First-principles data

γ′-Fe3NiN, uniaxial strain ε = +0.75% along [110] by MACE-MPA-0 (machine-learned potential) → volume 11 Å³ per atom
B2 NiAl, biaxially strained by -2% in the (110) plane by PBE → volume 12 Å³ per atom; vs experimental value: unstrained NiAl (Pm-3m): volume = 11.96 Å³/atom (diffraction)